DFT results

## (100) LaBa8 surface in I4/mmm, 6.3-Å-thick slab
r²SCAN results
density of states within about 0.2 eV of the Fermi level: 2.101 states/eV per atom

## WCrB in Immm
r²SCAN results
volume: 11 Å³/atom

## Pd5Y2Ge2 in P4/mmm
r2SCAN+SOC results
formation energy: -0.9 eV/atom

## (010) Sr2ZnNBi surface in P2_1/m, 6.3-Å-thick slab
HISS results
computed smallest direct gap: 1.344 eV

## (110) Fe2CrV surface in F-43m, 6.0-Å-thick slab
PBEsol results
remark: doubtful
magnetic moment: 0.7 μB/atom

## Zn5MgSSe5 in Cm, point defect V_Zn⁰ (site 1 of 5), 36-site supercell
r²SCAN results
remark: doubtful: the moment doesn't fit the electron count, so bands are partly filled on this k-mesh
net spin moment of the cell: 1.063 μB
largest spin moment on one atom: 0.160 μB

## In2IrCa in Cmcm
PET-MAD-S 1.6 (machine-learned potential) results
bulk modulus: 71 GPa

## Hf2Sn2S7Se in Pm, Al substituting for Sn (next to 4 S and 2 Se), 1 in 4
LDA results
computed gap between filled and empty levels: 0.000 eV

## CaGa4 in C2/m
vdW-DF-C09 results
computed band gap: 0.0 eV

## GaAl2N3 in Cc, (010) surface, 4.7 Å film
r²SCAN results
ionization potential: 5.4 eV

## V2In in I4/mmm, (110) surface, 6.7 Å film
HSE06 results
density of states within about 0.2 eV of the Fermi level: 0.490 states/eV per atom

## rock salt ScN in Fm-3m, point defect La_Sc, substituted fraction x = 1/16
LDA results
substitution energy: 3.9 eV

## BiAuSr2 in P4/mmm, point defect Au_i⁰, 32-atom cell, chemical potentials of the pure elements
PET-OMat-S (machine-learned potential) results
remark: doubtful
formation energy: -0.3 eV

## CoSO4 in Pnma
PBEsol results
remark: not the ground state
largest spin moment on one atom: 2.537 μB
measured: ordered moment 3.22 μB (for Co, 4.2 K, neutron diffraction)

## KRbGe2H6 in Pm
HSE06 results
bulk modulus: 11 GPa

## (100) Y2Ba2Ge2O surface in I4/mmm, 9.3-Å-thick slab
r²SCAN results
work function: 2.2 eV

## Ti2Nb in I4/mmm, (001) surface, 8.7 Å film
r²SCAN results
surface energy: 1.7 J/m2

## stannite-type ZnCu2GeS4, point defect Bi_Zn, substituted fraction x = 1/4
r²SCAN results
lattice constant a: 5.408 Å
lattice constant c: 10.60 Å
mean distance from the doped site to its 4 nearest neighbours: 2.689 Å
change in volume per atom: 4.604 %

## IrTi3O in I4/mcm, point defect Sb_Ir, substituted fraction x = 1/8
BLYP results
density of states within about 0.4 eV of the Fermi level: 0.860 states/eV per atom

## In2IrSr in Cmcm
PBEsol results
volume: 23 Å³/atom

## Cs4CrTe4 in I-42m, (110) surface, 5.3 Å film
BEEF-vdW results
electron affinity: 3.2 eV

## Ga5In2P6As in P1
HSE06 results
computed widest gap near the Fermi level: 1.832 eV
computed gap between filled and empty levels: 1.832 eV

## chalcopyrite AlCuTe2, point defect Zn_Cu, substituted fraction x = 1/8
r²SCAN results
substitution energy: 1.1 eV

## (10-10) Al2GaNi4Y surface in R-3m, 5.8-Å-thick slab
HSEsol results
computed band gap: 0.0 eV

## HfTeSe4 in P2/m, 2D form, 1 layer thick
LDA results
remark: doubtful: it includes the strain energy of another functional's geometry
formation energy: -0.6 eV/atom

## HfB2 in P-3m1, S substituting for B, 1 in 36
rev-vdW-DF2 results
density of states within about 0.4 eV of the Fermi level: 0.178 states/eV per atom

## ordered YIn0.2Al0.8 in P4/mmm, point defect V_Y⁰ (site 1 of 3), 40-site supercell
LDA results
density of states within about 0.4 eV of the Fermi level: 0.592 states/eV per atom

## Pt3Ir3Mo2 in Pm
r²SCAN results
volume: 15 Å³/atom

## Ir3Ti4 in P-1, point defect V_Ti⁰ (site 5 of 5), 28-site supercell
r2SCAN+SOC results
density of states within about 0.4 eV of the Fermi level: 0.794 states/eV per atom

## (001) WBaO4 surface in P2_1/m, 21.8-Å-thick slab
PBEsol results
electron affinity: 4.0 eV

## (010) Zn2Ba3P4 surface in C2/m, 6.5-Å-thick slab
r2SCAN+D3(BJ)-ATM results
remark: doubtful: the cells may differ in a second way, such as a distortion that only some of them made, so their differences needn't come from the stated change
ionization potential: 2.8 eV

## SrSiO3 in R-3m
PBEsol+D3 results
remark: doubtful: it includes the strain energy of another functional's geometry
formation energy: -3.2 eV/atom
measured: SrSiO3 (C2/c): formation enthalpy -1633.9 kJ/mol (298 K)